Compound & Space group & Case & observed & Functional & Remark & Result \\
\hline
Cu$_2$GeS$_3$ (copper germanium sulphide) & Imm2, orthorhombic & biaxially strained by +0.5% in the (001) plane & unstrained Cu2GeS3 (low-temperature): density 4.46 g/cm³ & r2SCAN & - & unit cell dimension a 3.765 Å; lattice constant b 11.16 Å; cell length c 5.244 Å; theoretical density 4.461 g/cm³; avg. NN distance r$_{NN}$ 2.249 Å; smallest first-neighbour distance of copper 2.274 Å \\
Cd$_2$GeSiN$_4$ & I-42m, tetragonal & - & - & r2SCAN & - & unit cell dimension a 4.386 Å; cell length c 10.34 Å; theoretical density 6.368 g/cm³; avg. NN distance r$_{NN}$ 1.902 Å; smallest first-neighbour distance of nitrogen 1.769 Å; d$_{max}$ from N to its first coordination shell 1.893 Å \\
AuOF & C2/m, monoclinic & - & - & r2SCAN & doubtful & unit cell dimension a 4.959 Å \\
Ag5Al4 & P-1 & - & - & r2SCAN & - & unit cell dimension a 5.014 Å; lattice constant b 5.016 Å; cell length c 6.954 Å; theoretical density 7.280 g/cm³; avg. NN distance r$_{NN}$ 2.736 Å; smallest first-neighbour distance of silver 2.726 Å \\
C18H18Cl2N2O2 & P-1 & -1% biaxial strain in the (010) plane & C18H18Cl2N2O2 (P-1): a = 4.488, b = 8.785, c = 11.987 Å (295 K, on the paper's own axes) & r²SCAN+D3(BJ) & - & unit cell dimension a 4.159 Å; lattice constant b 8.794 Å; cell length c 11.72 Å; theoretical density 1.509 g/cm³; avg. NN distance r$_{NN}$ 1.138 Å; smallest first-neighbour distance of chlorine 1.743 Å \\
Zr$_5$TaGe$_4$ & P4/m, tetragonal & biaxially strained by +2% in the (001) plane & - & r2SCAN & - & unit cell dimension a 7.225 Å; cell length c 3.701 Å; theoretical density 7.972 g/cm³; avg. NN distance r$_{NN}$ 2.730 Å; smallest first-neighbour distance of zirconium 2.745 Å; d$_{max}$ from Zr to its first coordination shell 2.905 Å \\
TaMoSi$_2$C$_4$ & P3m1, trigonal & - & - & r2SCAN & - & unit cell dimension a 3.149 Å; cell length c 11.03 Å; theoretical density 6.678 g/cm³; avg. NN distance r$_{NN}$ 1.952 Å; smallest first-neighbour distance of molybdenum 2.020 Å; d$_{max}$ from Mo to its first coordination shell 2.128 Å \\
Ag$_3$In$_2$ & Fddd, orthorhombic & - & - & r2SCAN & - & unit cell dimension a 3.082 Å; lattice constant b 9.881 Å; cell length c 26.36 Å; theoretical density 9.156 g/cm³; avg. NN distance r$_{NN}$ 2.855 Å; shortest distance between silver and a neighbouring atom 2.829 Å \\
ThCuPO & P4/nmm, tetragonal & biaxially strained by -1% in the (110) plane & unstrained ThCuPO (P4/nmm): a = 3.894 Å & r2SCAN & - & unit cell dimension a 3.890 Å; cell length c 8.223 Å; theoretical density 9.146 g/cm³; avg. NN distance r$_{NN}$ 2.384 Å; smallest first-neighbour distance of phosphorus 2.386 Å; d$_{max}$ from P to its first coordination shell 2.386 Å \\
C$_{10}$H$_6$Cl$_2$N$_2$S$_2$ & P-1, triclinic & at a pressure of 2 GPa & - & HSE06+D3 & - & unit cell dimension a 5.923 Å; lattice constant b 7.109 Å; cell length c 12.29 Å; theoretical density 1.913 g/cm³; avg. NN distance r$_{NN}$ 1.295 Å; smallest first-neighbour distance of nitrogen 1.291 Å \\
Hg7O3Cl2 & Pbcm & -2% biaxial strain in the (001) plane & Hg7O3Cl2 (Pbcm): a = 6.46, b = 11.777, c = 13.891 Å (diffraction, on the paper's own axes) & HSE06 & - & unit cell dimension a 6.427 Å; lattice constant b 11.55 Å; cell length c 15.24 Å; theoretical density 8.945 g/cm³; avg. NN distance r$_{NN}$ 2.222 Å; smallest first-neighbour distance of oxygen 2.021 Å \\
Ba2HfOS3 & Immm & +1% biaxial strain in the (001) plane & - & HSE06 & - & unit cell dimension a 4.156 Å; lattice constant b 5.075 Å; cell length c 16.15 Å; theoretical density 5.513 g/cm³; avg. NN distance r$_{NN}$ 2.589 Å; smallest first-neighbour distance of oxygen 2.078 Å \\
RhNiAgAl3 & Amm2 & - & - & r2SCAN & - & unit cell dimension a 2.969 Å; lattice constant b 4.276 Å; cell length c 12.87 Å; theoretical density 7.120 g/cm³; avg. NN distance r$_{NN}$ 2.530 Å \\
Zr$_3$NiO & Cmcm, orthorhombic & - & - & r2SCAN & - & unit cell dimension a 3.336 Å; lattice constant b 10.95 Å; cell length c 8.788 Å; theoretical density 7.212 g/cm³; avg. NN distance r$_{NN}$ 2.366 Å; smallest first-neighbour distance of zirconium 2.290 Å \\
Ti$_9$In$_2$GaN$_3$ & P-3m1, trigonal & - & - & r2SCAN & - & unit cell dimension a 5.907 Å; cell length c 7.138 Å; theoretical density 5.944 g/cm³; avg. NN distance r$_{NN}$ 2.247 Å \\
InBiS$_2$ & C2/m, monoclinic & at a pressure of 1.5 GPa & - & PBEsol & - & unit cell dimension a 16.88 Å; lattice constant b 3.690 Å; cell length c 6.370 Å; theoretical density 6.546 g/cm³; avg. NN distance r$_{NN}$ 2.610 Å; smallest first-neighbour distance of sulfur 2.568 Å \\